DFT results

formula; space group; case; method; remark; result
magnesium hexafluorozirconate; P312; -; a hybrid's calculation of manganese's light (HSE06 ΔSCF on r2SCAN+U's structure, scaled to measurement); -; Mn²⁺ emission energy 2.19 eV
Zn2K4OS3; Cm; -; HSE06 hybrid DFT; -; calculated minimum direct band gap 3.60 eV
La3Sb3N; C2/m; -; r2SCAN+rVV10; -; V/N 29.1 Å³ per atom
Zr3Sc2Ge5; Cmcm; -; r2SCAN meta-GGA; -; "D_calc 6.38 g/cm³; energy relative to competing phases 4 meV/atom; cohesive energy 5.33 eV/atom; density of states at the Fermi level 0.36 per eV per atom"
TiNaRbGeO5; Cmme; -; r2SCAN meta-GGA; -; "electron self-trapping energy 1.16 eV; self-trapped electron level depth 2.48 eV; small electron polaron binding energy on a metal or metalloid site 1.16 eV"
In5IrCa3; P-62m; -; r2SCAN meta-GGA; -; bulk elastic modulus 51 GPa
Al7Ta4Pa2; R-3m; -; r2SCAN meta-GGA; -; "D_calc 9.91 g/cm³; energy relative to competing phases 26 meV/atom; cohesive energy 5.67 eV/atom; density of states at the Fermi level 0.76 per eV per atom"
BiLiSe2; R-3m; -; r2SCAN+rVV10; -; V/N 23.9 Å³ per atom
ordered Sr0.5Ca0.5PbO3; R3; -; r2SCAN meta-GGA; -; V/N 15.1 Å³ per atom
BiCu2Ba7; Cmc21; -; r2SCAN+rVV10; -; "max. atomic moment 0.10 μ_B; volume magnetization μ_0M 0.00 T; absolute spin polarisation at the Fermi level 0.00 %"
PdV2F12; P-1; -; r2SCAN+U+rVV10; -; calculated E_g 1.65 eV
IrPd4Pt19Cu8; Cmmm; -; r2SCAN meta-GGA; -; magnetic moment 0.00 μB per atom
SnTl4S3; P4/ncc; -; r2SCAN meta-GGA; -; enthalpy of formation -0.42 eV/atom
PdRe3Ta4; P4/mmm; (112)-oriented surface; r2SCAN meta-GGA; -; specific surface energy 2.79 J/m²
Ba3Nb2O7(O2); Cm; -; r2SCAN meta-GGA; -; enthalpy of formation -2.91 eV/atom
chalcopyrite zinc silicon phosphide; -; -; the Wannier-Mott model (on r2SCAN's masses and permittivity); by the Wannier-Mott model; calculated binding energy of the exciton associated with the optical gap 0.02 eV
ZrThBa2O6; P21/c; -; r2SCAN meta-GGA; -; "D_calc 6.96 g/cm³; energy relative to competing phases 34 meV/atom; cohesive energy 6.85 eV/atom"
Pt5Zn2Ge; Pbam; interstitial H; r2SCAN meta-GGA; -; "binding energy E_b of one inserted H atom -0.76 eV; V(host + one H atom) − V(host) 3.8 Å3; change in total magnetization of the cell upon insertion of one H atom 0.00 μ_B"
YRbCs2H6; Fm-3m; -; r2SCAN meta-GGA; -; bulk elastic modulus 16 GPa
K2N2O5; Pmn21; -; r2SCAN meta-GGA; -; "ε_STH − ε_VBM 3.19 eV; self-trapped hole (STH) binding energy 1.56 eV"
Cu3Bi2LaO3Se3; Pmmn; -; r2SCAN meta-GGA; -; V/N 17.6 Å³ per atom
DyNaO2; I41/amd; -; r2SCAN+rVV10; -; electron effective mass m* 0.57 m_e
Zn2AlO5B; Pbam; -; r2SCAN meta-GGA; -; bulk elastic modulus 193 GPa
HfYN2; P4/mmm; -; r2SCAN meta-GGA; -; "elastic shear modulus 163 GPa; Young's modulus E 392 GPa"
AgLu2NaO4; P-3m1; (0001)-oriented surface, against: InP; r2SCAN+rVV10; about 2.9 eV more on a face of like energy; "semi-local DFT ionization potential (IP) 2.12 eV; electron affinity χ from a semilocal functional -0.91 eV"
SnCa3O; R-3m; -; HSE06 hybrid DFT; -; magnetic moment 0.00 μB per atom
Be2NbC2; P-3m1; -; r2SCAN meta-GGA; -; magnetic moment 0.00 μB per atom
TlCs7SbTe4F23; P1; -; HSE06 hybrid DFT; -; calculated minimum direct band gap 3.01 eV
Ti4PdTe8; C2/m; (001)-oriented surface; the study of adsorption in BEEF-vdW (on RPBE's structures); -; standard deviation of the chlorine adsorption energy over the BEEF-vdW ensemble 0.15 eV
La4N2S3; Pnnm; -; r2SCAN meta-GGA; -; enthalpy of formation -2.21 eV/atom
ThGd2CaS6; Pmn21; -; r2SCAN meta-GGA; -; "elastic shear modulus 39 GPa; Young's modulus E 101 GPa"
GaAgSi3H2Br3; P-1; carriers: holes; HSE06 with spin-orbit coupling where it matters, at 300 K; -; density of states effective mass of holes calculated with the HSE06 hybrid functional 1.29 m_e